C<sub>6</sub>N<sub>4</sub> (tetracyanoethylene) [#14] | r²SCAN+D4 (remark: doubtful: it includes the strain energy of another functional's geometry) | formation energy per atom: 0.59 eV per atom
RuBi<sub>2</sub> [#225] | DFT-r2SCAN | formation energy per atom: 0.24 eV per atom
L21 MnIr<sub>2</sub>Si | DFT-HSE06 (remark: doubtful: it includes the strain energy of another functional's geometry) | formation energy per atom: -0.65 eV per atom
MoFe<sub>3</sub>Te<sub>4</sub> [#215] | DFT-PBEsol | formation energy per atom: 0.12 eV per atom
ScRh<sub>2</sub>Ga<sub>4</sub> [#166] | DFT-PBEsol | formation energy per atom: -0.68 eV per atom
ZnAl<sub>2</sub>GeO<sub>6</sub> [#164] | RPA@r²SCAN | formation energy per atom: -2.40 eV per atom
TiAlCo<sub>2</sub> [#123] | DFT-r2SCAN | formation energy per atom: -0.55 eV per atom; vs experiment: TiAlCo2 (Fm-3m): formation enthalpy = -220 kJ/mol (powder, 298 K, high-temperature direct synthesis calorimetry)
ScCu<sub>5</sub>Au<sub>4</sub> [#12] | DFT-r2SCAN | formation energy per atom: -0.20 eV per atom
RbLiGeF<sub>6</sub> [#149] | PET-MAD-S 1.6 (machine-learned potential) | formation energy per atom: -2.99 eV per atom
ZnGeN<sub>2</sub> (zinc germanium nitride) [#160] | PET-MAD-S 1.6 (machine-learned potential) | formation energy per atom: -0.19 eV per atom
Y<sub>3</sub>TiSn<sub>2</sub>N<sub>2</sub> [#156] | DFT-PBEsol | formation energy per atom: -1.22 eV per atom
Hf<sub>2</sub>TiSiO<sub>8</sub> [#35] | DFT-PBEsol | formation energy per atom: -3.22 eV per atom
NbMoCo [#8], Cm order | DFT-r2SCAN (remark: doubtful: it includes the strain energy of another functional's geometry) | formation energy per atom: 0.22 eV per atom
Y<sub>6</sub>WSe<sub>12</sub> [#148] | DFT-r2SCAN | formation energy per atom: -1.68 eV per atom
PtNi<sub>3</sub>Ge<sub>2</sub>Si<sub>2</sub> [#6] | DFT (LDA) (remark: doubtful: it includes the strain energy of another functional's geometry) | formation energy per atom: -0.50 eV per atom
Mo3VS8 [P63/mmc] | MS-PBEl (remark: doubtful: it includes the strain energy of another functional's geometry) | formation energy per atom: -0.77 eV per atom
Pb2NiWO6 [C2/m] | WC (remark: doubtful: it includes the strain energy of another functional's geometry) | formation energy per atom: -1.58 eV per atom
Ca<sub>8</sub>Pt [#225] | DFT-PBEsol | formation energy per atom: -0.24 eV per atom
LiSeAsTe [#8] | DFT-r2SCAN | formation energy per atom: -0.47 eV per atom
WNb<sub>2</sub>Cr<sub>2</sub>N<sub>5</sub> [#44] | DFT-r2SCAN (remark: doubtful: it includes the strain energy of another functional's geometry) | formation energy per atom: -0.79 eV per atom
Pt₂NiIrAl₆ [P3m1, trigonal] | MACE-MPA-0 (machine-learned potential) | formation energy per atom: -0.85 eV per atom
Au3Mg4 [I4/mmm] | PET-OMat-S (machine-learned potential) | formation energy per atom: -0.54 eV per atom
Tl2TeCl4Br2 [I4/mmm] | DFT-r2SCAN | formation energy per atom: -0.91 eV per atom
NbMnNiAl [#216] | DFT-HSE06 (remark: doubtful: a missing or small moment may come from starting with too little spin, or none) | formation energy per atom: 0.05 eV per atom
La2Mo2C3 [C2/m] | DFT-r2SCAN | formation energy per atom: -0.31 eV per atom
Zr2PdCu [P4/mmm] | DFT-PBEsol | formation energy per atom: -0.37 eV per atom
Mg<sub>2</sub>HgSSe<sub>2</sub> [#36] | DFT-r2SCAN | formation energy per atom: -1.08 eV per atom
TiMo2Ni [R-3m] | PET-OMat-S (machine-learned potential) | formation energy per atom: 0.21 eV per atom
BaCa<sub>3</sub>O<sub>12</sub> [#5] | DFT (LDA) (remark: doubtful: it includes the strain energy of another functional's geometry) | formation energy per atom: -1.74 eV per atom
RuGe<sub>2</sub> [#140] | DFT-r2SCAN | formation energy per atom: -0.08 eV per atom
Au6In2Ag [C2/m] | SevenNet-l3i5 (machine-learned potential) | formation energy per atom: -0.13 eV per atom
RbMg2Zn2As3 [P-4m2] | DFT-r2SCAN | formation energy per atom: -0.62 eV per atom